{"compound": "monoclinic Pb3Fe2CrO8 (lead iron chromium oxide)", "space_group": "P21", "method": "PBE+U", "highest spin moment of any atom [Bohr magnetons]": 4.250}
{"compound": "Ni2SiO4", "space_group": "Fd-3m", "system": "spins ferromagnetic", "method": "PBEsol", "highest spin moment of any atom [Bohr magnetons]": 1.552, "lab value": "Ni2SiO4 (Pnma): ordered moment = 2.03 μB (for Ni, 2 K, neutron powder diffraction)"}
{"compound": "monoclinic CdMn5Se6 (cadmium manganese selenide)", "space_group": "C2/m", "method": "LAK", "remark": "not the ground state", "highest spin moment of any atom [Bohr magnetons]": 4.476}
{"compound": "Li5CoOF5", "space_group": "Cmmm", "method": "r²SCAN", "highest spin moment of any atom [Bohr magnetons]": 2.650}
{"compound": "tetragonal intermetallic NiZnSn4", "space_group": "I4/mcm", "method": "PBE", "highest spin moment of any atom [Bohr magnetons]": 0.000}
{"compound": "CdCl2-type NiCl2", "system": "biaxially strained by +2% in the (0001) plane", "method": "LDA (VWN)", "highest spin moment of any atom [Bohr magnetons]": 1.420, "lab value": "unstrained NiCl2 (CdCl2 type, R-3m): ordered moment = 2.11 μB (for Ni)"}
{"compound": "CsNiI3", "space_group": "P63/mmc", "method": "r²SCAN+rVV10", "highest spin moment of any atom [Bohr magnetons]": 1.413}
{"compound": "orthorhombic FeVO4 (iron vanadium oxide)", "space_group": "Cmcm", "system": "+2.25% shear deformation between [010] and [001]", "method": "LDA", "highest spin moment of any atom [Bohr magnetons]": 3.607, "total energy per atom referenced to zero strain [meV/atom]": -1.137, "shear stress component [GPa]": 1.320, "lab value": "unstrained FeVO4 (P-1): ordered moment = 4.51 μB (for Fe, the largest of three sites, along the ellipse's major axis, at 2 K, by neutron diffraction)"}
{"compound": "rhombohedral Sr3MgCoO6 (strontium magnesium cobalt oxide)", "space_group": "R-3c", "system": "FM", "method": "PBEsol+U", "highest spin moment of any atom [Bohr magnetons]": 3.331}
{"compound": "Co12Ni10InSi6", "space_group": "F-43m", "method": "PBE", "highest spin moment of any atom [Bohr magnetons]": 1.340}
{"compound": "VSnS3Se", "space_group": "P3m1", "method": "HSE06", "highest spin moment of any atom [Bohr magnetons]": 1.253}
{"compound": "orthorhombic Mn3OsSi3 (manganese osmium silicide)", "space_group": "Pnma", "method": "PBE", "highest spin moment of any atom [Bohr magnetons]": 2.770}
{"compound": "monoclinic K2B4MnO9", "space_group": "C2", "method": "r²SCAN", "highest spin moment of any atom [Bohr magnetons]": 2.880}
{"compound": "tetragonal Mn3O2F4", "space_group": "P42/mnm", "method": "PBE+U", "highest spin moment of any atom [Bohr magnetons]": 4.620}
{"compound": "K2NiGe2O6", "space_group": "C2221", "method": "r²SCAN", "highest spin moment of any atom [Bohr magnetons]": 1.650}
{"compound": "tetragonal CrMnSnO6 (chromium manganese tin oxide)", "space_group": "P42nm", "method": "r²SCAN", "highest spin moment of any atom [Bohr magnetons]": 2.930}